First-principles data

wurtzite aluminum monophosphide (P6₃mc, no. 186) by PET-OMat-S+D3(BJ) (machine-learned potential) => volume 20 Å³/atom
GeSnSSe (Amm2, no. 38), 6 GPa by DFT-PBEsol => volume 20 Å³/atom
CaMg2Sb2 (P-3m1), +0.75% biaxial strain in the (0001) plane by PET-OMAD-S+D3(BJ) (machine-learned potential) => volume 27 Å³/atom; vs measured: unstrained CaMg2Sb2 (P-3m1): volume = 28.51 Å³/atom (diffraction)
BaGe (barium monogermanide) (P6₃/mmc, no. 194), initially wurtzite by DFT-r2SCAN => volume 49 Å³/atom; vs measured: BaGe (Cmcm): volume = 32.45 Å³/atom (diffraction)
GeSc2Se2Te2 (I-4m2), -0.8% biaxial strain in the (001) plane by DFT-PBEsol => volume 25 Å³/atom
La₂RuAlO₆ (I4/m, no. 87), under uniaxial strain of -2.4% in the [001] direction by MACE-MPA-0 (machine-learned potential) => volume 12 Å³/atom
rock-salt AgCl (Fm-3m), -1.5% uniaxial strain along [001] by DFT (LDA) => volume 19 Å³/atom; vs measured: unstrained AgCl (Fm-3m): volume = 21.33 Å³/atom (diffraction)
cubic tripotassium antimonide (Fm-3m, no. 225), 2 GPa by PET-OMAD-S (machine-learned potential) => volume 33 Å³/atom; vs measured: K3Sb (Fm-3m) at ambient pressure: volume = 38.29 Å³/atom (diffraction)
ZrSnSi₂O₈ (Immm, no. 71), (001) in-plane biaxial strain of -4.5% by rigid-ion Morse (force field) => volume 10 Å³/atom
CuGaS₂ (copper thiogallate) (P6₃/mmc, no. 194) by DFT (LDA) => volume 19 Å³/atom; vs measured: CuGaS2 (I-42d): volume = 18.72 Å³/atom (diffraction)
Sr₂InNbO₆ (P4/mmm, no. 123) by LAK => volume 14 Å³/atom; vs measured: Sr2InNbO6 (P21/c): volume = 13.36 Å³/atom (diffraction)
Co₂Pt₃Si₁₀ (I4/mmm, no. 139), 4.5 GPa by PET-MAD-S 1.6 (machine-learned potential) => volume 14 Å³/atom
AlAsO4 (I-4) by MACE-MPA-0 (machine-learned potential) => volume 18 Å³/atom; vs measured: AlAsO4 (P3121): volume = 13.61 Å³/atom (173 K, diffraction)
BaLaAg₁₀ (Pmmm, no. 47) by DFT-PBEsol => volume 22 Å³/atom
2H-plumbous iodide (P-3m1, no. 164), (0001) in-plane biaxial strain of -1.5% by PET-OMat-S+D3(BJ) (machine-learned potential) => volume 41 Å³/atom; vs measured: unstrained PbI2 (P-3m1): volume = 41.79 Å³/atom (diffraction)
GeSb₂S₄ (R3m, no. 160), 6 GPa by rVV10 => volume 22 Å³/atom
YScHf₂O₇ (C2, no. 5) by MACE-MPA-0+D3(BJ) (machine-learned potential) => volume 15 Å³/atom
Ru₄Ir₃ (P3m1, no. 156), under uniaxial strain of +1.5% in the [11-20] direction by DFT-PBEsol => volume 14 Å³/atom
Ga₄P₂AsSb (Amm2, no. 38) by GFN1-xTB (tight binding) => volume 24 Å³/atom
NaZn₂Al₂ (I4/mmm, no. 139) by DFT (LDA) => volume 18 Å³/atom
ordered Zn₀.₂₅Cd₀.₇₅S (Cm, no. 8) by PBE+D3(BJ) => volume 24 Å³/atom
Pt₃In₅Al (P3m1, no. 156) by DFT-PBEsol => volume 21 Å³/atom
Ti₃Co₃Ge₂Si (P-6, no. 174), (10-10) in-plane biaxial strain of +1.5% by PET-OMat-S (machine-learned potential) => volume 14 Å³/atom
LiGaO₂ (lithium metagallate) (Cmmm, no. 65) by vdW-DF-cx => volume 12 Å³/atom; vs measured: LiGaO2 (Pna21): volume = 10.75 Å³/atom (diffraction)